Calculated properties

When BiAsSe2Te [R3m] is calculated with LDA, the frequency of the lowest Γ-point optical mode (negative values denote imaginary frequencies) is 58.10 cm⁻¹.
When stishovite (silicon(IV) oxide) [P42/mnm, No. 136] (P = 8 GPa) is calculated with HSE06@PBE, the calculated VBM–CBM gap is 7.96 eV. Experimentally, SiO2 (P42/mnm) at ambient pressure has an optical gap of 8.75 eV (single crystal, 290 K, optical absorption threshold).
We ran PBE+D3(BJ) on ZrSiS (zirconium silicon sulfide) [P4/nmm, No. 129] and found that its average volume per atom is 16.6 Å3/atom. In experiments on it, the volume is 16.95 Å³/atom (diffraction).
When FePd3Co3Al [P-4m2, No. 115] is calculated with optB86b-vdW (remark: doubtful: it includes the strain energy of another functional's geometry), the formation enthalpy is -0.14 eV/atom.
We ran GGA-PBEsol on ZnGeN2 (zinc germanium dinitride) [P3m1, No. 156] and found that its average volume per atom is 11.5 Å3/atom. When ZnGeN2 (Pna21) is measured, the volume is 11.40 Å³/atom (diffraction).
We ran GGA-PBEsol on Na2PbSn [P63/mmc, No. 194] and found that its average volume per atom is 30.1 Å3/atom.
When LaFeNi4 [P-6m2, No. 187] (+2.4% biaxial strain parallel to (11-20)) is calculated with GGA-PBE, the density of electronic states g(E) within roughly 0.2 eV on either side of the Fermi level is 0.991 states/eV per atom, the spin polarization P close to the Fermi level is -60.66 % and the max. atomic spin moment m_s is 2.577 μ_B. Experimentally, unstrained LaFeNi4 (alloy, P6/mmm) has an ordered moment of 2.11 μB (for Fe, 20 K, neutron powder diffraction).
We ran GGA-PBE on ordered K0.5Li0.5S [P3m1, No. 156] and found that its ρ is 1.840 g/cm^3, its mean distance to the closest neighbouring atom is 2.563 Å, its cell length a is 4.513 Å, its cell length c is 22.55 Å and its average nearest-neighbor distance at the 6-coordinate K site is 3.124 Å.
When Li4Au2GePb [R3m, No. 160] is calculated with GGA-PBEsol, the average volume per atom is 16.5 Å3/atom.
We ran SCAN on HfGeO4 (hafnium germanate) [Cmmm, No. 65] (keeping the HfSiO4 lattice) and found that its hole effective mass (harmonic mean over directions) is 1.645 m₀.
We ran PW91+SOC on β-TiPt (P = 9 GPa) and found that its density of electronic states g(E) within roughly 0.2 eV on either side of the Fermi level is 1.400 states/eV per atom and its Fermi-surface average of v_F is 3.673 10⁵ m/s.
When TiSn2HfO8 [P-1] is calculated with MACE-MPA-0 (machine-learned potential), the G_VRH is 91.29 GPa, the Hill Young's modulus E_H is 236.2 GPa, the ν (Hill average) is 0.294, the longitudinal sound velocity v_l (polycrystalline) is 6.803 km s⁻¹, the isotropic aggregate V_S is 3.677 km s⁻¹ and the Debye temperature from elastic wave velocities is 531.8 K.
When wurtzite ZnSe [P63mc] (+2.4% biaxial strain in the (10-10) plane) is calculated with LDA (remark: without LO-TO splitting), the highest-frequency Γ mode without LO–TO splitting is 213 cm⁻¹. In experiments on unstrained ZnSe (zinc blende, F-43m), the highest zone-centre phonon is 205 cm⁻¹ (powder, 300 K, Raman scattering).
When NbMo [R-3m, No. 166] is calculated with GGA-PBEsol, the frequency of the lowest Γ-point optical mode (negative values denote imaginary frequencies) is 175.8 cm⁻¹.
When La3LuO6 [Pm, No. 6] (+3.6% shear deformation between [001] and [010]) is calculated with GGA-PBE, the mean distance to the closest neighbouring atom is 2.294 Å, the minimum distance from Lu to its nearest neighbors is 2.154 Å and the maximum first-shell Lu–neighbour separation r_max is 2.429 Å.
When ordered ZnS0.2Se0.8 [R3m, No. 160] (-0.5% biaxial strain parallel to (0001)) is calculated with WC, the average volume per atom is 21.6 Å3/atom.
When ordered Ga0.5Al0.5N [P3m1, No. 156] ((0001) biaxial strain, ε_∥ = +2%, ε_⊥ = 0) is calculated with GGA-PBE, the elastic strain energy is 12.24 meV per atom and the direction-averaged in-plane stress σ_ip (positive for tension) is 8.547 GPa.
We ran GGA-PBEsol on MnPtNi2 [Pmm2, No. 25] and found that its formation enthalpy is -0.06 eV/atom.
We ran GGA-PBEsol on W2IrPt [Pmm2, No. 25] and found that its frequency of the lowest Γ-point optical mode (negative values denote imaginary frequencies) is 105.2 cm⁻¹.
When WC-type CrC [P-6m2] (-3% biaxial strain in the (0001) plane) is calculated with GGA-PBE, the frequency of the lowest Γ-point optical mode (negative values denote imaginary frequencies) is 584.1 cm⁻¹.
When ordered InP0.25As0.5Sb0.25 [Cm, No. 8] (-0.75% biaxial strain parallel to (001)) is calculated with MACE-MPA-0 (machine-learned potential), the average volume per atom is 30.1 Å3/atom.
We ran PBE+U on NaMnSbO4 [P4322] and found that its cell length a is 6.490 Å and its cell length c is 8.740 Å.
We ran PBEsol+D3(BJ) on CsLiSnN2 [P-4m2, No. 115] and found that its hole effective mass (harmonic mean over directions) is 1.448 m₀.
When InGa2P3 [I-4m2] (-2.4% uniaxial strain along [100]) is calculated with GGA-PBEsol, the effective mass of electrons is 0.10 m₀.